1. orthorhombic KBaBi2MnFe3O10 in Imm2, No. 44: DFT (r2SCAN) largest atomic moment 3.64 μB, magnetisation 0.00 T, lead of parallel spins over the best other order -291.1 meV per magnetic atom
2. DyV8O12 in Imm2: r²SCAN+U (remark: 4f moments left out) largest atomic moment 1.84 μB, magnetisation 0.00 T, lead of parallel spins over the best other order -58 meV per magnetic atom
3. orthorhombic Sn2IrO6 in Pmn21, No. 31: r²SCAN+rVV10 (remark: the magnetic order is undecided) largest atomic moment 0.29 μB, magnetisation 0.07 T, size of the spin polarisation at Fermi level 38 %, lead of parallel spins over the best other order 0.0 meV per magnetic atom
4. VAs2O4 in P42/mbc: DFT (r2SCAN) largest atomic moment 2.04 μB, magnetisation 0.00 T, lead of parallel spins over the best other order -244 meV per magnetic atom
5. K2PtO4 in I4/mmm: DFT (r2SCAN) largest atomic moment 0.47 μB, magnetisation 0.00 T
6. Pr2RuO5 in P4/n: DFT (r2SCAN) (remark: 4f moments left out) largest atomic moment 1.06 μB, magnetisation 0.00 T, lead of parallel spins over the best other order -84 meV per magnetic atom
7. hexagonal NbFeGe in P-62m, No. 189: DFT (r2SCAN) largest atomic moment 2.46 μB, magnetisation 0.00 T, size of the spin polarisation at Fermi level 0.00 %, lead of parallel spins over the best other order -141 meV per magnetic atom
8. triclinic Zn3MnVN4 in P1, No. 1: DFT (r2SCAN) largest atomic moment 3.62 μB, magnetisation 0.00 T, size of the spin polarisation at Fermi level 37 %, lead of parallel spins over the best other order -136 meV per magnetic atom
9. rhombohedral Ti3Mn6Al2Ge2 in R-3m, No. 166: DFT (PBEsol) (remark: the magnetic order is undecided) largest atomic moment 1.21 μB, magnetisation 0.29 T, size of the spin polarisation at Fermi level 93 %, lead of parallel spins over the best other order 2 meV per magnetic atom
10. monoclinic Fe2Nb4O13 in C2/m, No. 12: hybrid DFT (HSE06) largest atomic moment 3.72 μB, magnetisation 0.00 T, lead of parallel spins over the best other order -208 meV per magnetic atom
11. MgV4O5 in C2/m: r²SCAN+U largest atomic moment 2.18 μB, magnetisation 0.00 T, lead of parallel spins over the best other order -300 meV per magnetic atom
12. tetragonal MnCoNi3Be2Si in P-4m2, No. 115: DFT (r2SCAN) largest atomic moment 3.72 μB, magnetisation 0.00 T, size of the spin polarisation at Fermi level 0.00 %, lead of parallel spins over the best other order -105 meV per magnetic atom
13. Cu3NiO4 in P-1: r²SCAN+U largest atomic moment 1.64 μB, magnetisation 0.00 T
14. spinel CoCr2O4 in Fd-3m, No. 227: DFT (r2SCAN) largest atomic moment 2.42 μB, magnetisation 0.49 T, lead of parallel spins over the best other order -83 meV per magnetic atom; vs experimental value: net moment 0.0114 μB/atom (the net moment of a conical spiral, on a single crystal)
15. monoclinic AgMo2O2(PO4)(P2O7) in P21/c, No. 14: r²SCAN+U largest atomic moment 0.43 μB, magnetisation 0.00 T, lead of parallel spins over the best other order -5 meV per magnetic atom
16. MnAs2O4 in P42/mbc: DFT (r2SCAN) largest atomic moment 4.11 μB, magnetisation 0.00 T, lead of parallel spins over the best other order -75 meV per magnetic atom
17. Mn2VS3 in Pbcm: r²SCAN+rVV10 largest atomic moment 4.20 μB, magnetisation 0.00 T, lead of parallel spins over the best other order -267 meV per magnetic atom
18. monoclinic LaYIrO5 in P21, No. 4: r²SCAN+rVV10 (remark: the magnetic order is undecided) largest atomic moment 0.52 μB, magnetisation 0.12 T, size of the spin polarisation at Fermi level 100 %, lead of parallel spins over the best other order 1 meV per magnetic atom
19. monoclinic FeAgAl2 in C2/m, No. 12: DFT (r2SCAN) largest atomic moment 2.38 μB, magnetisation 0.00 T, size of the spin polarisation at Fermi level 0.00 %, lead of parallel spins over the best other order -97 meV per magnetic atom
20. monoclinic VCuSi2 in C2, No. 5: DFT (r2SCAN) largest atomic moment 0.80 μB, magnetisation 0.00 T, size of the spin polarisation at Fermi level 0.00 %, lead of parallel spins over the best other order -6 meV per magnetic atom
21. orthorhombic ZnAlCrO4 in Imma, No. 74: r²SCAN+U largest atomic moment 2.43 μB, magnetisation 0.00 T, lead of parallel spins over the best other order -14 meV per magnetic atom
22. monoclinic CuIr2O6 in C2/m, No. 12: r²SCAN+U+rVV10 largest atomic moment 0.68 μB, magnetisation 0.00 T, lead of parallel spins over the best other order -29 meV per magnetic atom
23. Li2MnN2 in Ibam: DFT (r2SCAN) largest atomic moment 1.55 μB, magnetisation 0.00 T
24. rhombohedral Sn2NbSiS6 in R-3m, No. 166: r²SCAN+rVV10 (remark: the magnetic order is undecided) largest atomic moment 0.20 μB, magnetisation 0.02 T, size of the spin polarisation at Fermi level 21 %, lead of parallel spins over the best other order 3 meV per magnetic atom